formula, space group, case, functional, remark, result, experiment
ScKBr4, #65, "(010) slab, 10.6 Å film", DFT-PBE, -, specific surface energy 0.02 J m⁻², -
ordered Sn0.25Si0.75O2, #12, -, r2SCAN+D3(BJ), -, calculated largest Eg near the Fermi energy 4.417 eV; calculated gap between the highest occupied and lowest unoccupied levels 4.417 eV, -
indium, #225, "(001) slab, 7.2 Å film", DFT-PBEsol, -, work function Φ 4.15 eV, In (I4/mmm): work function = 4.12 eV
tetragonal molybdenum monoboride, -, "(110) slab, 6.6 Å film", DFT-r2SCAN, doubtful: it includes the strain energy of another functional's geometry, specific surface energy 2.73 J m⁻², -
Hg2Cd3S4Se, #160, -, PBEsol+D3, doubtful: it includes the strain energy of another functional's geometry, formation energy from the elements -0.50 eV/atom, -
Hf2CN, R-3m, "P substituting for C, 25% P", DFT-PBE, -, average DOS within approximately ±0.4 eV of the Fermi level 0.252 states/eV per atom, -
Co3Ir, #36, "(110) slab, 13.1 Å film", DFT-PBE, -, mean nearest-neighbour distance 2.486 angstrom; film thickness t from the outermost nuclear positions 11.87 angstrom; smallest interatomic separation 2.409 angstrom, -
PbFI, -, "Bi_Pb defect in a sheet, under +1.5% of biaxial strain in its plane, 1 in 8", PW91, -, net spin magnetization integrated over the cell 1 Bohr magnetons; maximum site-projected spin moment 0.423 Bohr magnetons, -
Hg7Rb2, #164, "Ba_Rb defect, 25% Ba", DFT-PBEsol, -, average DOS within approximately ±0.4 eV of the Fermi level 0.421 states/eV per atom, -
K2Be2AsP, P-6m2, "(11-20) surface, 7.6 Å film", PBE+D3(BJ), -, ionisation energy 3.72 eV, -
BiSb3Se2Te4, #8, "two-dimensional structure, 1 layer", DFT (LDA), -, CBM depth below vacuum 4.63 eV, -
Pt3HfSe4Te4, #156, -, r2SCAN+D3(BJ), -, a 7.681 angstrom; ρ 8.853 g cm⁻³; mean nearest-neighbour distance 2.594 angstrom; mean spacing of neighbouring layers 5.838 angstrom, -
2H-WSSe, #186, "two-dimensional structure, 3 layers", r2SCAN+D3(BJ), -, hole effective mass (harmonic mean over directions) 1.099 m_0, -
PdNiGeSi, P21/m, "(010) surface, 5.1 Å film", DFT-PBE, doubtful: it includes the strain energy of another functional's geometry, specific surface energy 1.29 J m⁻², -
TiNbRu2, P4/mmm, "(110) surface, 6.5 Å film", DFT-r2SCAN, doubtful: it includes the strain energy of another functional's geometry, specific surface energy 2.40 J m⁻², -
Fe2AlB2, Cmmm, "(100) surface, 7.2 Å film", DFT-PBEsol, -, specific surface energy 3.29 J m⁻², -
TaTiC2, P4/mmm, "(110) surface, 8.8 Å film", DFT-PBE, -, average DOS within approximately ±0.2 eV of the Fermi level 0.228 states/eV per atom, -
NbN, I41md, "(110) surface, 6.2 Å film", TPSS, -, ionisation energy 2.80 eV, -
SrLiN, #131, "Sr_i^0 defect, 24-atom cell, from the pure elements", PBE+D3, doubtful: it includes the strain energy of another functional's geometry, ΔEf 3.03 eV, -
MoP, P-6m2, "(11-20) surface, 8.0 Å film", DFT-PBEsol, -, average DOS within approximately ±0.2 eV of the Fermi level 0.916 states/eV per atom, -
Si4Ge3C, P3m1, -, AM05, doubtful: it includes the strain energy of another functional's geometry, formation energy referenced to the P63mc phases of SiC and SiGe 331.8 meV per atom, -
silicon-II, -, "(110) slab, 16.9 Å film", DFT-PBEsol, -, mean nearest-neighbour distance 2.456 angstrom; film thickness t from the outermost nuclear positions 15.18 angstrom; smallest interatomic separation 2.424 angstrom, -
La2GeBr2, #166, "two-dimensional structure, 3 layers", r2SCAN+D3(BJ), -, energy of cleavage 0.21 J m⁻², -
CuPt-ordered GaP0.5As0.5, #160, "Si_Ga defect (next to 1 As and 3 P), 25% Si", DFT-PBEsol, -, "a 3.969 angstrom; c-axis lattice parameter 18.55 angstrom; ⟨dNN⟩ (dopant site, 4-fold coordination) 2.350 angstrom; change in average atomic volume -1.151 %", -
MoSSe, #187, "V_S^0 defect, 24-atom cell", r2SCAN+rVV10, -, calculated gap between the highest occupied and lowest unoccupied levels 0.107 eV, -
silica, #33, "(100) slab, 10.3 Å film", DFT-PBE, -, ionisation energy 6.96 eV, SiO2 (amorphous): ionisation energy = 9.4 eV
ordered W0.5Mo0.5Te2, #51, "two-dimensional structure, 2 layers", rev-vdW-DF2, doubtful, average electron effective mass 1.34 m_0, -
Al4Cd2Se7S, #160, -, PET-MAD-S 1.6 (machine-learned potential), -, atomic volume 22.4 Å3/atom, -
TaVO4, #65, "(010) slab, 13.3 Å film", DFT-PBEsol, -, specific surface energy 0.60 J m⁻², -
HfTiS4, Cmmm, "(010) surface, 8.4 Å film", DFT-r2SCAN, -, CBM depth below vacuum 5.89 eV, -
CaFCl, P3m1, "sheet, 1 layer", DFT (LDA), -, average electron effective mass 0.78 m_0, -
NbTi2CN2, #71, "P_N defect, 25% P", DFT-PBEsol, -, average DOS within approximately ±0.4 eV of the Fermi level 0.327 states/eV per atom, -